How well do first-principles methods describe KSn (I41/acd)?

Volume
- expt.: 37.84 Å³/atom (diffraction)
- expt.: 37.93 Å³/atom (295 K, diffraction)
- calculated, DFT-r2SCAN: 38.34 Å³/atom